Q: What does r2SCAN+rVV10 give for ordered MgIn0.2Al1.8Te4 [I-4]?
A: The atomic volume is 32 Å³/atom.

Q: What does DFT (r2SCAN) give for CuPS [Pnma]?
A: The atomic volume is 18 Å³/atom.

Task: estimate the DFT (r2SCAN) result for BaPt4 [R-3m].
Answer: atomic volume 20 Å³/atom

Q: What does r2SCANh give for Ga16AlSn7O39F [Pm]?
A: The atomic volume is 12 Å³/atom.

Q: What does DFT (r2SCAN) give for Nb5WOs2 [P3_121]?
A: The atomic volume is 17 Å³/atom.

Task: estimate the r2SCAN+rVV10 result for Sb2SeS2 [P2_1/m].
Answer: atomic volume 28 Å³/atom

In the lab, SrHgO2 (P3221) shows a volume of 20.14 Å³/atom (diffraction).
Q: What does hybrid DFT (HSE06) give for SrHgO2 [R-3m]?
A: The atomic volume is 20 Å³/atom.

Experimentally, NiCuSb2 (P-3m1) has a volume of 18.26 Å³/atom (diffraction).
Task: estimate the DFT (r2SCAN) result for NiCuSb2 [P-3m1].
Answer: atomic volume 18 Å³/atom

In the lab, Mo3Se4 (R-3) shows a volume of 21.06 Å³/atom (diffraction).
Q: What does DFT (r2SCAN) give for Mo3Se4 [R-3]?
A: The atomic volume is 22 Å³/atom.

Q: What does DFT (r2SCAN) give for TaMoO4 [I4_1md]?
A: The atomic volume is 12 Å³/atom.

Q: What does DFT (r2SCAN) give for NaCa3Dy2Ru6AlSi5 [P4mm]?
A: The atomic volume is 20 Å³/atom.

Task: estimate the r2SCAN+U result for AuWSbO6 [P4_2/mnm].
Answer: atomic volume 13 Å³/atom

Q: What does r2SCAN+rVV10 give for Cs2Mg25H52 [C2/m]?
A: The atomic volume is 11 Å³/atom.

Q: What does DFT (r2SCAN) give for V3Ni9Cu3Zn [P2_1/m]?
A: The atomic volume is 11 Å³/atom.

Q: What does DFT (r2SCAN) give for PbZr23Sn8O64 [P-42m]?
A: The atomic volume is 11 Å³/atom.

Experimentally, SrZnPF (P4/nmm) has a volume of 18.31 Å³/atom (diffraction).
Task: estimate the r2SCAN+rVV10 result for SrZnPF [P4/nmm].
Answer: atomic volume 18 Å³/atom

Task: estimate the DFT (r2SCAN) result for Mg2HfTiO6 [R3].
Answer: atomic volume 11 Å³/atom

Q: What does DFT (r2SCAN) give for TiGe2O6 [C2]?
A: The atomic volume is 15 Å³/atom.

Q: What does r2SCAN+rVV10 give for CdNiF6 [R-3]?
A: The atomic volume is 12 Å³/atom.

Q: What does DFT (r2SCAN) give for Sc4Zr3WN8 [R-3m]?
A: The atomic volume is 11 Å³/atom.

Q: What does DFT (r2SCAN) give for CeN2 [C2/c]?
A: The atomic volume is 13 Å³/atom.

Task: estimate the r2SCAN+rVV10 result for graţianite (Bi2MnS4).
Answer: atomic volume 23 Å³/atom

In experiments on K2Si2O5 (Cc), the volume is 15.15 Å³/atom (150 K, diffraction).
Task: estimate the DFT (r2SCAN) result for dipotassium disilicate (K2Si2O5) [P2_1/c].
Answer: atomic volume 16 Å³/atom

Q: What does DFT (r2SCAN) give for Mn2Pt5Cu [Cmmm]?
A: The atomic volume is 15 Å³/atom.

Task: estimate the r2SCAN+rVV10 result for Y2Pd12P7 [P-6].
Answer: atomic volume 15 Å³/atom

Task: estimate the DFT (r2SCAN) result for CoNi6Pb [P4/nmm].
Answer: atomic volume 13 Å³/atom

Q: What does DFT (r2SCAN) give for Sr3Bi2O6 [R-3]?
A: The atomic volume is 18 Å³/atom.

Task: estimate the r2SCAN+rVV10 result for MoCuIn26P26 [R3m].
Answer: atomic volume 25 Å³/atom

Q: What does DFT (r2SCAN) give for Fe3Co7 [Cmmm]?
A: The atomic volume is 11 Å³/atom.

Q: What does DFT (r2SCAN) give for NiSiP [P2_1/c] (treated as non-magnetic)?
A: The atomic volume is 13 Å³/atom.

Q: What does DFT (PBEsol) give for LaNi4Si [Cmmm]?
A: The atomic volume is 14 Å³/atom.

Task: estimate the DFT (r2SCAN) result for NaTa12Nb4W5Se2 [P4/mmm].
Answer: atomic volume 18 Å³/atom